DFT results

When BaSrTlInI6 in No. 146 is calculated with SevenNet-l3i5 (machine-learned potential), the volume is 51.3 A^3/atom.
We ran TM on a free-standing 2D crystal of nickel tin selenide (Ni5SnSe2) in No. 139 (number of layers: 2) and found that its DOS within ~0.2 eV of E_F is 0.606 states/eV per atom.
When Zr3Ti3Au2 in Pmm2 is calculated with DFT-r2SCAN, the lattice parameter a is 5.306 Å, the lattice parameter b is 5.339 Å and the unit-cell parameter c is 5.292 Å.
We ran DFT-HSE06 on the (110) facet of manganese cobalt boride (MnCo3B2) in No. 42 (3.6-Å-thick slab) (remark: doubtful: it includes the strain energy of another functional's geometry) and found that its surface energy is 2.04 J/m².
We ran HSE12s+SOC on Ta3MoSi2 in Fmm2 and found that its computed energy gap is 0.00 eV.
When the point defect Ge(O) (site 3 of 3) in hexagonal perovskite Ba5Ta4O15 (site fraction 1/15) is calculated with DFT-r2SCAN (remark: doubtful: the moment doesn't fit the electron count, so bands are partly filled on this k-mesh), the computed widest DOS gap near the Fermi level E_F is 0.795 eV and the computed HOMO-LUMO energy gap ΔE_HL is 0.000 eV. As measured, undoped Ba5Ta4O15 (P-3m1) has a band gap of 3.98 eV (powder, UV-vis diffuse reflectance).
We ran DFT-r2SCAN on the (10-11) facet of Pt2CuIn4 intermetallic in No. 166 (7.4-Å-thick slab) and found that its DOS within ~0.2 eV of E_F is 0.403 states/eV per atom.
We ran DFT-PBEsol on Sc4PtCu2Al in R-3m and found that its DOS within ~0.4 eV of E_F is 0.673 states/eV per atom.
When the (111) surface of SrTl3 in Pm-3m (8.4 Å film) is calculated with DFT-r2SCAN, the DOS within ~0.2 eV of E_F is 0.703 states/eV per atom.
We ran PET-OMAD-S (machine-learned potential) on LiAl3In2S4Se4 in No. 81 and found that its transverse sound velocity v_t of the polycrystalline aggregate is 2.205 km s⁻¹ and its θ_D from the mean sound velocity is 253.4 K.
When the (111) facet of magnesium indium nitride (Mg6In2N) in No. 225 (10.2-Å-thick slab) is calculated with DFT-PBEsol, the DOS within ~0.2 eV of E_F is 0.511 states/eV per atom.
We ran DFT-r2SCAN on the neutral point defect V(Ge) (next to 2 Si and 2 Sn) in Sn5Ge3Si4 in No. 1 (24-site supercell, all Δμ = 0 relative to the elemental phases) (remark: doubtful) and found that its formation energy E_f is 1.28 eV.
When the point defect Ni(Rh) in W2RhCo intermetallic in No. 139 (site fraction 1/8) is calculated with DFT-PBEsol, the DOS within ~0.4 eV of E_F is 0.638 states/eV per atom.
When the neutral point defect V(P) (site 6 of 6) in indium gallium aluminum phosphide (InGaAl4P6) in No. 156 (36-atom supercell) is calculated with TASK, the largest local magnetic moment (spin contribution) is 0.090 Bohr magnetons.
When the (001) facet of magnesium iridium oxide (MgIrO4) in No. 14 (10.0-Å-thick slab) is calculated with DFT (LDA), the DOS within ~0.2 eV of E_F is 0.722 states/eV per atom.
When ScAgGa intermetallic in No. 189 is calculated with MACE-MPA-0 (machine-learned potential), the volume is 18.6 A^3/atom.
When the point defect Al(Ge) in cobalt gallium germanide (Co3Ga2Ge) in No. 65 (site fraction 1/4) is calculated with PBEsol+DMFT, the largest long-lived d-shell local moment in the paramagnetic state is 0.302 Bohr magnetons and the largest equal-time local magnetic moment of any d shell is 1.370 Bohr magnetons.
We ran DFT-HSE06 on the (100) surface of Na2CdTiO4 in I-4 (12.7 Å film) and found that its CBM depth below vacuum is 3.15 eV.
When a neutral He interstitial in PdRhSe3 in R-3 (30-atom cell, from the pure elements) is calculated with PET-OMAD-S (machine-learned potential), the formation energy E_f is 0.99 eV.
When EuB3O6 in No. 15 is calculated with DFT-PBEsol, the DOS within ~0.4 eV of E_F is 0.734 states/eV per atom, the spin polarization around the Fermi energy is 97.08 % and the largest local magnetic moment (spin contribution) is 6.092 Bohr magnetons.
We ran DFT-r2SCAN on Sn substituting for P in LiZnPO4 in I-4 (1 in 5) and found that its lattice parameter a is 4.680 Å, its unit-cell parameter c is 7.844 Å, its ⟨d⟩ from the doped site to its 4 NNs is 1.949 Å and its relative variation of the volume per atom is 4.330 %.
When the point defect P(As) (site 4 of 4) in In7GaAs4Sb4 in No. 6 (site fraction 1/8) is calculated with DFT-r2SCAN, the energy of substitution is 0.09 eV.
When ZrTiSi2Te2 in P4mm is calculated with DFT-PBEsol, the lattice parameter a is 3.637 Å, the unit-cell parameter c is 8.874 Å, the ρ is 6.373 g/cm³, the ⟨d_NN⟩ is 2.714 Å and the average distance d_avg from Si to the 8 nearest atoms is 2.652 Å.
We ran DFT-r2SCAN on the (11-20) facet of RuIr intermetallic in No. 187 (5.4-Å-thick slab) and found that its ⟨d_NN⟩ is 2.521 Å, its distance between the top and bottom atomic planes of the slab is 3.855 Å and its shortest interatomic distance is 2.434 Å.
We ran MEAM (force field) on Pt7Cu5 in C2/m (remark: without LO-TO splitting) and found that its highest phonon wavenumber at q = 0 (without LO–TO splitting) is 201 cm^-1.
When lanthanum gallium aluminum oxide (LaGa3Al4O12) in No. 8 is calculated with rMS-RPBEl, the electron effective mass is 0.39 m₀.
We ran r2SCAN+SOC on the point defect As(Nb) in A15 triniobium aluminide in No. 223 (site fraction 1/24) and found that its DOS within ~0.4 eV of E_F is 0.961 states/eV per atom.
We ran PBEsol+D3(BJ) on the neutral point defect V(P) (site 1 of 6) in indium gallium aluminum phosphide (In2GaAl3P6) in No. 156 (36-atom supercell) (remark: doubtful) and found that its total spin magnetic moment of the cell is 0.053 Bohr magnetons and its largest local magnetic moment (spin contribution) is 0.004 Bohr magnetons.
When Mg2HfPd9 intermetallic in No. 123 is calculated with optB86b-vdW, the DOS within ~0.4 eV of E_F is 0.796 states/eV per atom.
We ran DFT-PBEsol on V9Te5Se3 in P1 and found that its formation energy from the elements is -0.46 eV atom⁻¹.
When In3Ga3AsP5 in No. 6 is calculated with DFT-r2SCAN, the volume is 24.5 A^3/atom.
When Fe2Ni3Cu intermetallic in No. 123 is calculated with EAM (force field), the isotropic shear modulus μ (Hill approximation) is 60.09 GPa, the Hill-averaged Young's modulus is 157.6 GPa, the elastic stiffness constant C11 is 258.3 GPa, the elastic stiffness constant C12 is 41.18 GPa, the elastic stiffness constant C13 is 120.2 GPa and the elastic stiffness constant C33 is 173.2 GPa.